Computed values

Formula & Symmetry & Method & Remark & Result & measured \\
\hline
intermetallic GdMgAg & P-62m & r2SCAN meta-GGA & metallic, and in good metals electrons carry most of the heat & K/G 2.64; longitudinal speed of sound 3.64 km s⁻¹; v$_t$ 1.83 km s⁻¹; Debye-averaged speed of sound 2.05 km s⁻¹; Θ$_D$ 212 K; glass limit of κ$_{lat}$ 0.49 W/(m·K) & - \\
intermetallic AuPb$_2$ & I4/mcm & r2SCAN meta-GGA & - & electronic density of states N(E$_F$) with SO coupling 0.35 per eV per atom & - \\
ScRhAgAu & Pmmm & r2SCAN meta-GGA & - & ε$_1$ at 633 nm 4.3; optical dielectric constant (imaginary part, 633 nm) 38 & - \\
SrCoO3 & P63/mmc & r2SCAN+U & - & magnetic moment 0.20 μ_B/atom & SrCoO3 (cubic perovskite, Pm-3m): saturation moment per atom = 0.5 μB \\
intermetallic Ba$_2$MgAu$_3$Zn$_4$ & P-4m2 & r2SCAN meta-GGA & - & calculated E$_g$^SOC 0.00 eV & - \\
CaIn2HfO6 & R3 & HSE06 hybrid DFT & - & calculated E$_g$ (direct) 4.20 eV; calculated E$_g$^SOC 4.17 eV; calculated min. direct gap (incl. SOC) 4.19 eV & - \\
MnAm(SeO3)2Cl & P-1 & r2SCAN+U & - & per-atom electron population of the occupied Mn(3d) states 5.1; barycentre of the filled part of the Mn 3d band referenced to the valence band edge E$_v$ -3.01 eV; per-atom electron population of the occupied Am(6d) states 1.1; barycentre of the filled part of the Am 6d band referenced to the valence band edge E$_v$ -4.55 eV; per-atom electron population of the occupied Am(5f) states 6.2; barycentre of the filled part of the Am 5f band referenced to the valence band edge E$_v$ -0.56 eV & - \\
intermetallic NbFe$_4$Al & F-43m & r2SCAN meta-GGA & - & average partial charge on niobium by Bader partitioning 0.90 e; average partial charge on iron by Bader partitioning -0.47 e; average partial charge on aluminum by Bader partitioning 1.00 e & - \\